Calculated properties

silicon(IV) oxide (SiO2) (No. 1) by WC → calculated smallest direct gap 5.777 eV [lab value: SiO2 (P42/mnm): optical gap 8.75 eV (single crystal, 290 K, optical absorption threshold)]
GaAl2BAs4 (No. 8), +1.6% uniaxial strain along [100] by r2SCAN → calculated band gap 0.5 eV